DFT results

InGa3N3Sb (Pmm2) (+0.8% uniaxial strain along [100]) was studied in GFN1-xTB (tight binding), where its mean atomic volume equals 15.9 Å³ per atom.
Within DFT-LDA, ScGaN₂ (P3m1) ((112̄0) plane strained biaxially by +1.5%) is found to have a mean atomic volume of 12.7 Å³ per atom.
Within GGA-PBEsol, Pb₃Zr₂Se₇ (I4/mmm) is found to have a mean atomic volume of 27.5 Å³ per atom.
Within SevenNet-0 (machine-learned potential), Ba₂BiTaO₆ (P4/mmm) is found to have a mean atomic volume of 16.3 Å³ per atom.
Within AM05, TaV₃C₄ (Pm3̄m) is found to have a mean atomic volume of 9.4 Å³ per atom.
Sn₃Se₂Te (P3̄m1) was studied in SevenNet-0 (machine-learned potential), where its mean atomic volume equals 29.4 Å³ per atom.
Within PET-OMat-S (machine-learned potential), Fe₂CoPtNi₄ (Pmm2) is found to have a mean atomic volume of 11.7 Å³ per atom.
When MoP (P-6m2) is measured, the volume is 14.35 Å³/atom (diffraction). MoP (P6̄m2) was studied in GGA-PBE, where its mean atomic volume equals 14.6 Å³ per atom.
Within revPBE, Ga2PAs (P3m1) is found to have a mean atomic volume of 23.1 Å³ per atom.
Within MACE-MPA-0 (machine-learned potential), CoNiSe₂ (P3̄m1) is found to have a mean atomic volume of 15.4 Å³ per atom.
Experiment gives K3Sb (P63/mmc) at ambient pressure a volume of 42.02 Å³/atom (diffraction). hexagonal K₃Sb (at a pressure of 1.5 GPa) was studied in PET-OMAD-S (machine-learned potential), where its mean atomic volume equals 37.7 Å³ per atom.
In experiments on Ge (Fd-3m), the volume is 22.63 Å³/atom (298 K, diffraction). R8 Ge (R3̄) was studied in r²SCAN, where its mean atomic volume equals 20.8 Å³ per atom.
Within PET-MAD-S 1.6 (machine-learned potential), AlGaP₂ (P3m1) ((0001) plane strained biaxially by +1%) is found to have a mean atomic volume of 20.8 Å³ per atom.
Within MACE-MPA-0 (machine-learned potential), HfVO₄ (P2₁/c) (-0.8% [010] uniaxial strain) is found to have a mean atomic volume of 11.5 Å³ per atom.
Cd2HgTe3 (I-4m2) was studied in revPBE, where its mean atomic volume equals 37.7 Å³ per atom.
Within rev-vdW-DF2, MoReS3Se (Pmm2) (-2.4% biaxial strain in the (010) plane) is found to have a mean atomic volume of 17.6 Å³ per atom.